First-principles data

At the HSE level, B19 TiPd [Pmma] (-1.2% biaxial strain in the (100) plane) shows a cell volume per atom of 15.2 Å³ per atom. In the lab, unstrained TiPd (Pm-3m) shows a volume of 16.08 Å³/atom (diffraction).
According to PET-OMat-S+D3(BJ) (machine-learned potential), 4H-SnS2 [P63mc] (-3.6% uniaxial strain along [11-20]) has a cell volume per atom of 22.4 Å³ per atom.
According to r²SCAN, ordered In0.8Al0.2Sb [R3m] has a cell volume per atom of 34.0 Å³ per atom.
According to LDA, BaCa2OP2Sr [I4mm] has a cell volume per atom of 23.2 Å³ per atom.
According to SCAN, NbSi2Ti2 [P4/mbm] has a cell volume per atom of 15.3 Å³ per atom.
At the LDA level, ordered Mg0.75Cd0.25S [P-43m] (-1.5% [001] uniaxial strain) shows a cell volume per atom of 22.8 Å³ per atom.
At the LDA level, WRuNi2 [I4/mmm] shows a cell volume per atom of 12.1 Å³ per atom.
At the LDA level, Sr2Ca2MgCdAs2Sb2 [Cm] shows a cell volume per atom of 27.5 Å³ per atom.
According to SevenNet-l3i5 (machine-learned potential), ordered Mg1.5Zn0.5GeO4 [R-3m] has a cell volume per atom of 10.5 Å³ per atom.
At the GGA-PBEsol level, NiZnAl [Imma] shows a cell volume per atom of 14.6 Å³ per atom.
At the PET-MAD-S 1.6 (machine-learned potential) level, Cu2O [Pn-3m] shows a cell volume per atom of 12.7 Å³ per atom. Experiment gives it a volume of 12.96 Å³/atom (diffraction).
At the GGA-PBEsol level, ordered AgInTe1.5Se0.5 [C2] shows a cell volume per atom of 31.5 Å³ per atom.